First-principles data

| formula | symmetry | functional | result | lab value |
|---|---|---|---|---|
| orthorhombic Ga1 Li1 S1 Te1 | I2₁2₁2₁ | Boltzmann equation in r2SCAN | ratio of coherence conductivity κ_c to total lattice thermal conductivity κ_L at 300 K (BTE with the r2SCAN functional) 1.75 %; highest-to-lowest directional ratio of lattice thermal conductivity κ_l at 300 K obtained by solving the BTE with r2SCAN force constants 1.30; lattice contribution to the thermal conductivity along the least conducting axis at 300 K, calculated by solving the BTE with the r²SCAN functional 4.52 W/(m K); average relative linewidth ⟨Γ/ω⟩ at 300 K from the r2SCAN phonon Boltzmann equation 1.45 %; mean κ_lat at T = 300 K obtained by solving the phonon Boltzmann equation with r2SCAN force constants 5.09 W/(m K) | - |
| CdInSbSe | R3m | Boltzmann equation in r2SCAN+rVV10 | ratio of coherence conductivity κ_c to total lattice thermal conductivity κ_L at 300 K (BTE with the r2SCAN functional) 1.27 %; highest-to-lowest directional ratio of lattice thermal conductivity κ_l at 300 K obtained by solving the BTE with r2SCAN force constants 1.06; lattice contribution to the thermal conductivity along the least conducting axis at 300 K, calculated by solving the BTE with the r²SCAN functional 5.64 W/(m K); average relative linewidth ⟨Γ/ω⟩ at 300 K from the r2SCAN phonon Boltzmann equation 2.30 %; mean κ_lat at T = 300 K obtained by solving the phonon Boltzmann equation with r2SCAN force constants 5.85 W/(m K) | - |
| monoclinic F8 Li2 Ni3 | C2/m | Boltzmann equation in r2SCAN | ratio of coherence conductivity κ_c to total lattice thermal conductivity κ_L at 300 K (BTE with the r2SCAN functional) 4.01 %; r2SCAN average phonon linewidth-to-frequency ratio at 300 K 1.5 % | - |
| cubic ordered In₀.₇₅Al₀.₂₅P | P4̄3m | Boltzmann equation in r2SCAN | ratio of coherence conductivity κ_c to total lattice thermal conductivity κ_L at 300 K (BTE with the r2SCAN functional) 0.44 %; highest-to-lowest directional ratio of lattice thermal conductivity κ_l at 300 K obtained by solving the BTE with r2SCAN force constants 1.00; lattice contribution to the thermal conductivity along the least conducting axis at 300 K, calculated by solving the BTE with the r²SCAN functional 37.91 W/(m K); average relative linewidth ⟨Γ/ω⟩ at 300 K from the r2SCAN phonon Boltzmann equation 0.54 %; r2SCAN direction-averaged lattice thermal conductivity κ_L at 300 K 37.9 W/(m K) | - |
| chalcopyrite CuAlS₂ | - | Boltzmann equation in r2SCAN | ratio of coherence conductivity κ_c to total lattice thermal conductivity κ_L at 300 K (BTE with the r2SCAN functional) 1.82 %; highest-to-lowest directional ratio of lattice thermal conductivity κ_l at 300 K obtained by solving the BTE with r2SCAN force constants 1.03; lattice contribution to the thermal conductivity along the least conducting axis at 300 K, calculated by solving the BTE with the r²SCAN functional 6.87 W/(m K); average relative linewidth ⟨Γ/ω⟩ at 300 K from the r2SCAN phonon Boltzmann equation 2.39 %; mean κ_lat at T = 300 K obtained by solving the phonon Boltzmann equation with r2SCAN force constants 7.01 W/(m K); r2SCAN orientationally averaged lattice thermal conductivity κ_lat for 20 nm grains at 300 K 1.32 W/(m K) | - |
| monoclinic Ca2 Ir1 Mg1 O6 | P2₁/c | Boltzmann equation in r2SCAN | ratio of coherence conductivity κ_c to total lattice thermal conductivity κ_L at 300 K (BTE with the r2SCAN functional) 7.15 %; average relative linewidth ⟨Γ/ω⟩ at 300 K from the r2SCAN phonon Boltzmann equation 1.97 % | - |
| chalcopyrite ZnSnP₂ | I4̄2d | Boltzmann equation in r2SCAN | ratio of coherence conductivity κ_c to total lattice thermal conductivity κ_L at 300 K (BTE with the r2SCAN functional) 0.46 %; highest-to-lowest directional ratio of lattice thermal conductivity κ_l at 300 K obtained by solving the BTE with r2SCAN force constants 1.03; lattice contribution to the thermal conductivity along the least conducting axis at 300 K, calculated by solving the BTE with the r²SCAN functional 37.75 W/(m K); average relative linewidth ⟨Γ/ω⟩ at 300 K from the r2SCAN phonon Boltzmann equation 0.36 %; r2SCAN direction-averaged lattice thermal conductivity κ_L at 300 K 38.1 W/(m K) | thermal conductivity 4.2 W/(m K) (polycrystal, 300 K, flash thermal diffusivity) |
| sapphire (Al₂O₃) | - | Boltzmann equation in r2SCAN | ratio of coherence conductivity κ_c to total lattice thermal conductivity κ_L at 300 K (BTE with the r2SCAN functional) 2.00 %; highest-to-lowest directional ratio of lattice thermal conductivity κ_l at 300 K obtained by solving the BTE with r2SCAN force constants 1.10; lattice contribution to the thermal conductivity along the least conducting axis at 300 K, calculated by solving the BTE with the r²SCAN functional 34.67 W/(m K); average relative linewidth ⟨Γ/ω⟩ at 300 K from the r2SCAN phonon Boltzmann equation 0.70 %; r2SCAN direction-averaged lattice thermal conductivity κ_L at 300 K 35.85 W/(m K) | thermal conductivity 30 W/(m K) (hexagonal) |
| orthorhombic Nb2 Pd3 Se8 | Pbam | Boltzmann equation in r2SCAN+rVV10 | ratio of coherence conductivity κ_c to total lattice thermal conductivity κ_L at 300 K (BTE with the r2SCAN functional) 0.96 %; highest-to-lowest directional ratio of lattice thermal conductivity κ_l at 300 K obtained by solving the BTE with r2SCAN force constants 8.18; lattice contribution to the thermal conductivity along the least conducting axis at 300 K, calculated by solving the BTE with the r²SCAN functional 2.52 W/(m K); average relative linewidth ⟨Γ/ω⟩ at 300 K from the r2SCAN phonon Boltzmann equation 0.65 %; mean κ_lat at T = 300 K obtained by solving the phonon Boltzmann equation with r2SCAN force constants 8.76 W/(m K) | - |
| chalcopyrite CuAlTe₂ | - | Boltzmann equation in r2SCAN+rVV10 | ratio of coherence conductivity κ_c to total lattice thermal conductivity κ_L at 300 K (BTE with the r2SCAN functional) 0.99 %; highest-to-lowest directional ratio of lattice thermal conductivity κ_l at 300 K obtained by solving the BTE with r2SCAN force constants 1.04; lattice contribution to the thermal conductivity along the least conducting axis at 300 K, calculated by solving the BTE with the r²SCAN functional 10.71 W/(m K); average relative linewidth ⟨Γ/ω⟩ at 300 K from the r2SCAN phonon Boltzmann equation 0.92 %; mean κ_lat at T = 300 K obtained by solving the phonon Boltzmann equation with r2SCAN force constants 11.00 W/(m K) | thermal conductivity 0.0325 W/(cm K), or 3.25 W/(m K) (chalcopyrite) |
| tetragonal As4 Ga2 Mg1 Sn1 | I4̄2m | Boltzmann equation in r2SCAN+rVV10 | ratio of coherence conductivity κ_c to total lattice thermal conductivity κ_L at 300 K (BTE with the r2SCAN functional) 0.53 %; highest-to-lowest directional ratio of lattice thermal conductivity κ_l at 300 K obtained by solving the BTE with r2SCAN force constants 1.07; lattice contribution to the thermal conductivity along the least conducting axis at 300 K, calculated by solving the BTE with the r²SCAN functional 15.33 W/(m K); average relative linewidth ⟨Γ/ω⟩ at 300 K from the r2SCAN phonon Boltzmann equation 0.66 %; direction-averaged lattice thermal conductivity κ_L at 300 K from dispersion-corrected r2SCAN 16.0 W/(m K) | - |
| triclinic ordered Ga₁.₅Al₀.₅O₃ | P1̄ | Boltzmann equation in r2SCAN | ratio of coherence conductivity κ_c to total lattice thermal conductivity κ_L at 300 K (BTE with the r2SCAN functional) 3.00 %; highest-to-lowest directional ratio of lattice thermal conductivity κ_l at 300 K obtained by solving the BTE with r2SCAN force constants 1.32; lattice contribution to the thermal conductivity along the least conducting axis at 300 K, calculated by solving the BTE with the r²SCAN functional 13.25 W/(m K); average relative linewidth ⟨Γ/ω⟩ at 300 K from the r2SCAN phonon Boltzmann equation 1.10 %; r2SCAN direction-averaged lattice thermal conductivity κ_L at 300 K 15.73 W/(m K) | - |